With DFT-r2SCAN, we obtain for Nb3Zr2C2N3 (R3m, rhombohedral) (under biaxial strain of +1% in the (11-20) plane) an atomic volume of 11.7 Å3/atom.

Calculations on Fe3Y (R-3m, rhombohedral) ((0001)-plane biaxial strain: +1.6%, cell clamped out of plane) with MACE-MPA-0 (machine-learned potential) yield a ΔE vs. the undeformed cell of 5.780 meV atom⁻¹ and a ⟨σ∥⟩ (tension positive) of 3.663 GPa.

Calculations on Al3Cu4Ag3 (P3m1, trigonal) with DFT-r2SCAN (remark: doubtful) yield a D(E) averaged from about 0.2 eV below to about 0.2 eV above EF of 0.194 states/eV per atom.

Calculations on Al2Ir (P4/mmm, tetragonal) with PW91 yield an atomic volume of 17.3 Å3/atom.

Calculations on ordered Ta0.5Nb0.5N (Pc, monoclinic) with DFT-PBEsol yield a calculated smallest direct gap of 0.734 eV.

With HSE03, we obtain for CaGeMoO6 (P312, trigonal) a calculated smallest direct gap of 3.130 eV.

Calculations on rhombohedral Al4C3 (R-3m, rhombohedral) with DFT (LDA) yield a cell length a of 3.312 Å, a cell length c of 24.77 Å, a mass density of 3.048 g/cm3 and a mean nearest-neighbour distance of 1.950 Å. In the lab, it shows a = 3.33, c = 24.98 Å (D7_1 type) and a density of 2.99 g/cm³ (theoretical density).

With DFT-PBE, we obtain for VFeP8 (C2/c) a formation energy per atom of -0.30 eV per atom.

Calculations on rock-salt AlAs (Fm-3m) with DFT-PBEsol yield a D(E) averaged from about 0.2 eV below to about 0.2 eV above EF of 0.396 states/eV per atom and a mean carrier speed at the Fermi energy of 7.579 10⁵ m/s.

With DFT-PBEsol, we obtain for In4La3Ge (I4/mcm, tetragonal) a cell length a of 8.541 Å, a cell length c of 12.00 Å, a mass density of 7.201 g/cm3, a mean nearest-neighbour distance of 3.013 Å, a smallest first-neighbour distance of indium of 2.930 Å and a longest In–X distance (X = first-shell neighbor) of 3.460 Å. Experimentally, In4La3Ge (I4/mcm) has a = 8.517, c = 11.902 Å (single crystal, single-crystal X-ray diffraction).

Calculations on K2SiO3 (C2/c, monoclinic) with HSEsol yield a calculated Eg of 4.23 eV.

With DFT-PBE, we obtain for Na2NiO2 (Cmc21) (remark: without LO-TO splitting) a highest phonon wavenumber at q = 0 (without LO–TO splitting) of 567 1/cm.

Calculations on ordered CuIn0.5Al0.5Te2 (I-4, tetragonal) with PET-OMAD-S (machine-learned potential) yield an atomic volume of 28.3 Å3/atom.

Calculations on Al3Cu2Pt (Fmm2, orthorhombic) with DFT-PBEsol yield a formation energy per atom of -0.33 eV per atom.

Calculations on MgCdZn2Te4 (Pm) (-0.75% biaxial strain in the (001) plane) with PBE+D3 yield a calculated smallest direct gap of 1.279 eV.

Calculations on NbTaO5 (P21/m, monoclinic) (at p = 4 GPa) with DFT-PBE yield a hole effective mass (harmonic mean over directions) of 2.044 m₀.